Calculated properties

formula  space group  system  observed  theory  remark  calculated band gap Eg [eV]
CuTePSe  R3m  -  -  HSEsol  -  0.25
MgHf2B6  P6/mmm  on the lattice of MgTi2B6  -  HSE06 hybrid DFT  -  0.00
Al₂HfF₈  C2/m  ε_biax = -2% in the (010) plane  -  GW (G0W0 from HSE06)  -  6.57
La₄Ca₄Sb₃As  Amm2  -  -  HSE06 hybrid DFT  -  0.00
CdSnSSe  Pmmn  in the SnGeSSe lattice  -  MS0  -  0.00
Ni₄PtFe  C2/m  under +3.6% shear between [001] and [010]  -  BEEF-vdW  -  0.00
Ni₃RuY₄  I4/mmm  ε_biax = +0.75% in the (001) plane  -  HSE06 hybrid DFT  -  0.00
Si₄CSn₃  R3m  external pressure of 3 GPa  -  DFT (PBEsol)  -  0.00
ZnV₂CrN  P4/mmm  in the CrFe₂ZnN lattice  -  r2SCAN meta-GGA  doubtful  0.00
ordered SnSe₀.₅Te₀.₅  Cm  -  -  B3LYP  -  1.09
Zn₂HgCdTe₄  Aem2  Cm configuration, 62% heteroatomic pairs  -  CAM-B3LYP  -  3.67
SnZrHfS₆  R3̄  in the HfTiSnS₆ lattice  -  HSE06 hybrid DFT  -  1.31
ZrS₂ (zirconium disulfide)  R3̄m  -  ZrS2 (phase not stated): band gap 1.7 eV (bulk)  TPSS  -  0.90
Pb2BeZnSe4  Pmmm  -  -  HSE06 hybrid DFT  -  0.00
MgBi2O4  C2/m  at 3 GPa  -  GAM  -  1.84
LaSc3As4  Cmmm  on the lattice of LaY3As4  -  HSE06 hybrid DFT  -  0.00
VLuPO  Pmma  -  -  r2SCAN meta-GGA  -  0.40
Al₄BP₅  I4̄m2  -  -  r2SCANh  -  1.80
orpiment (arsenic trisulfide)  -  ε_biax = +1% in the (010) plane  unstrained As2S3 (monoclinic alpha (orpiment), P21/c): band gap 2.7 eV (optical absorption)  LMBJ  -  2.55
ordered In₀.₅Ga₀.₅Se  P4/mmm  -  -  r2SCAN meta-GGA  -  0.00
MnFe2Pt2Pd  P4/mmm  -  -  revTPSS  -  0.00
NaTiS2  P-3m1  at 10 GPa  -  revTPSS  -  0.00
V₂Ca₃O₇  I4/mmm  -  -  DFT-LDA  -  0.00
TiSi₃NbC₅  P3m1  -  -  WC  -  0.00